Computed values

- hexagonal-diamond germanium: Tersoff (force field) (remark: without LO-TO splitting) highest optical phonon frequency at Γ 330 cm^-1 [observed: highest zone-centre phonon 299 cm⁻¹ (4-layer polytype, powder, Raman)]
- 2H-aluminium nitride: r²SCAN longitudinal sound speed in the polycrystalline material 10.92 km s⁻¹, transverse sound velocity v<sub>t</sub> of the polycrystalline aggregate 6.375 km s⁻¹, elastic Debye temperature θ<sub>D</sub> 962.9 K [observed: longitudinal speed of sound 11350 m/s, transverse speed of sound 6.27 km/s (typical polycrystalline ceramic, density 3.23 g/cm3), Debye temperature 1150 K (wurtzite)]
- Cu<sub>2</sub>IN (space group I-4m2, #119): GGA-PBE lowest optical phonon frequency at Γ (imaginary shown as negative) 18.65 cm^-1
- 3R-gallium monoselenide, +2% (0001) biaxial strain: SevenNet-0+D3(BJ) (machine-learned potential) strain energy per atom 6.006 meV per atom, direction-averaged in-plane stress σ<sub>ip</sub> (positive for tension) 1.864 GPa
- Co<sub>2</sub>Fe<sub>2</sub>Mn (space group Fmmm, #69), +2.25% biaxial strain in (001), no Poisson relaxation: GGA-PBEsol (remark: doubtful) strain energy per atom 14.29 meV per atom
- AlGaP<sub>2</sub> (space group P-4m2, #115): r2SCAN+D3(BJ) heat of formation -0.6 eV/atom
- B<sub>4</sub>MoTh (space group Cmmm, #65): BLYP density of electronic states g(E) within roughly 0.4 eV on either side of the Fermi level 0.354 states/eV per atom
- MoSe<sub>2</sub>Te<sub>2</sub>Ti (space group P-6m2, #187): GGA-PBE density of electronic states g(E) within roughly 0.2 eV on either side of the Fermi level 0.546 states/eV per atom
- YAl4N5 (space group Immm): PET-OMAD-S (machine-learned potential) volume per atom 10 Å³ per atom
- GaAlPSb (space group Pmm2), on the lattice of GaAlAsSb: PET-OMat-S (machine-learned potential) bulk modulus 44 GPa
- Rb<sub>2</sub>Se<sub>3</sub> (space group Cmc2<sub>1</sub>, #36), -0.75% uniaxial deformation along [010]: GGA-PBEsol lattice parameter a 7.616 Å, cell length b 10.90 Å, unit-cell edge length c 7.737 Å, D<sub>calc</sub> 4.217 g/cc, mean nearest-neighbour distance 2.802 Å, shortest Rb–neighbor distance in the first coordination shell 3.365 Å [observed: Rb2Se3 (Cmc21): a = 7.856, b = 10.858, c = 7.977 Å (diffraction, on the paper's own axes)]
- WTe2, sheet: optB88-vdW EA 3.3 eV